Simulation summary

When SiO2 (amorphous) is measured, the electron mass is 0.5 m_e (film, tunnelling effective mass, thermally grown thin oxide, Fowler-Nordheim tunnelling). We ran DFT-LDA on high quartz (SiO₂) (+2% biaxial strain in the (11-20) plane) and found that its m_e* is 0.53 m_e.
When CsCl-type RuSi (at 4.5 GPa) is calculated with DFT-LDA (remark: doubtful: it includes the strain energy of another functional's geometry), the enthalpy difference with respect to the P213 structure is -24.20 meV atom⁻¹.
In experiments on AlGa2N3 (alloy, P63mc), the band gap is 4.09 eV (film, photoluminescence peak). When AlGa₂N₃ [P6₃mc] is calculated with HSE03, the computed minimum direct energy gap is 3.806 eV.
We ran DFT-LDA on ZrHfSi₂O₈ [C2/m] (remark: doubtful: it includes the strain energy of another functional's geometry) and found that its E_form is -3.29 eV atom⁻¹.
When CdZnSSe [P3m1] (-3% biaxial strain in the (0001) plane, other dimensions held) is calculated with DFT (PBEsol), the directional harmonic mean hole mass ⟨1/m_h*⟩⁻¹ is 0.255 m_e and the average in-plane stress (tensile positive) is -4.411 GPa.
In experiments on Ga2Au (Fm-3m), the Debye temperature is 140 K (from 197Au recoil-free fraction, Mössbauer recoil-free fraction). We ran DFT (PBEsol) on fluorite-type Ga₂Au and found that its elastic stiffness c44 is 26.37 GPa, its Poisson's ratio (Voigt–Reuss–Hill average) is 0.399, its polycrystalline longitudinal elastic wave velocity v_l is 3.360 km s⁻¹, its transverse sound velocity v_t of the polycrystalline aggregate is 1.380 km s⁻¹ and its Debye temperature from elastic constants is 175.0 K.
We ran PW91 on NiMnCoFe [Pmmm] (on the lattice of FeCoPtNi) and found that its density of states within about 0.2 eV of the Fermi energy is 1.251 states/eV per atom, its mean Fermi speed is 2.596 10⁵ m/s, its spin polarization near E_F is -43.22 % and its maximum site-projected spin moment is 3.153 μ_B.
When PtZrS₄ [P2/m] is calculated with PBE+D3(BJ), the directional harmonic mean hole mass ⟨1/m_h*⟩⁻¹ is 0.530 m_e.
When In2GaAlSbAs3 [Cm] (-1.5% uniaxial strain along [100]) is calculated with DFT (PBEsol), the average volume per atom is 26.7 Å3/atom.
Experiment gives CdTe (zincblende, F-43m) a bulk modulus of 42 GPa. We ran PBEsol+D3(BJ) on wurtzite CdTe [P6₃mc] (started as Cmc21) and found that its compression modulus is 46 GPa.
We ran r2SCAN meta-GGA on Pb2HfTiO6 [I4mm] (at 5 GPa) and found that its directional harmonic mean hole mass ⟨1/m_h*⟩⁻¹ is 0.508 m_e.
We ran Stillinger-Weber (force field) on HgZn7SeTe7 [Pm] and found that its average volume per atom is 28.2 Å3/atom.
When Zn₃CdS₃Se [Cm] (+1.6% biaxial strain in the (001) plane) is calculated with r2SCAN meta-GGA, the lowest optical-branch frequency at the BZ center (negative for an imaginary mode) is 53.90 cm^-1, the average ε_∞ is 5.641 and the n_∞ (orientational average) is 2.375.
We ran DFT-LDA on HgPbSTe [R3m] (remark: doubtful: the gap is so narrow that the bands may be inverted) and found that its m_e* is 0.39 m_e.
We ran DFT (PBEsol) on pyrochlore Bi2Sn2O7 [Fd-3m] and found that its cell parameter a is 10.63 angstrom, its density is 8.490 g/cm3, its average nearest-neighbor distance ⟨d_NN⟩ is 2.135 angstrom, its minimum first-shell distance around O is 2.073 angstrom and its longest O–X distance (X = first-shell neighbor) is 2.301 angstrom.
We ran PET-OMat-S (machine-learned potential) on In₈As₅Sb₃ [Cm] and found that its average volume per atom is 32.2 Å3/atom.
When HfTiSi2O8 [I-4m2] is calculated with DFT (PBE), the directional harmonic mean hole mass ⟨1/m_h*⟩⁻¹ is 2.263 m_e.
We ran HSEsol on MoLa₂N₂O₂ [P-6m2] (at 2.5 GPa) and found that its computed E_g is 0.00 eV.
As measured, unstrained MgTi2O5 (Cmcm) has a band gap of 3.6 eV (298 K). When karrooite (MgTi2O5) [Cmcm] (+1.5% biaxial strain in the (001) plane) is calculated with DFT (PBE), the computed minimum direct energy gap is 2.702 eV.
We ran DFT (PBE) on Ir₂Mn₅Ca [Amm2] and found that its density is 9.120 g/cm3, its average nearest-neighbor distance ⟨d_NN⟩ is 2.657 angstrom, its cell parameter a is 4.454 angstrom, its lattice parameter b is 6.027 angstrom, its lattice parameter c is 9.485 angstrom and its avg. NN distance at the Ca site (12 neighbors) is 2.883 angstrom.
When NbO2 (tetragonal, I41/a) is measured, the shear modulus is 97.7 GPa (298 K, Hill average from single-crystal constants, ultrasonic pulse). We ran MACE-MPA-0 (machine-learned potential) on rutile NbO₂ and found that its Voigt–Reuss–Hill shear modulus is 72.64 GPa, its Hill Young's modulus E_H is 197.2 GPa, its elastic stiffness c11 is 298.7 GPa, its elastic stiffness c12 is 209.4 GPa, its elastic stiffness c13 is 190.9 GPa and its elastic stiffness c33 is 292.5 GPa.
When Ni₂PtPd₂Fe₅ [P4mm] is calculated with r2SCAN meta-GGA, the density of states within about 0.2 eV of the Fermi energy is 0.672 states/eV per atom, the spin polarization near E_F is -59.61 % and the maximum site-projected spin moment is 3.228 μ_B.
When AlScTe₂H₂ [Pmm2] (at 8 GPa) is calculated with vdW-DF-cx, the density of states within about 0.2 eV of the Fermi energy is 0.165 states/eV per atom.
When GaAl4P5 [I-4m2] (-0.5% biaxial strain in the (001) plane) is calculated with DFT (PBE), the cell parameter a is 3.877 angstrom, the lattice parameter c is 27.62 angstrom, the density is 2.660 g/cm3, the average nearest-neighbor distance ⟨d_NN⟩ is 2.379 angstrom, the minimum first-shell distance around Al is 2.376 angstrom and the longest Al–X distance (X = first-shell neighbor) is 2.380 angstrom.